Benchmark for LiUO2(PO4)·4H2O (P4/n)

### Volume
| source | value | notes |
|---|---|---|
| measured | 10.53 Å³/atom | diffraction |
| r²SCAN+rVV10 | 10.11 Å³/atom | calculated |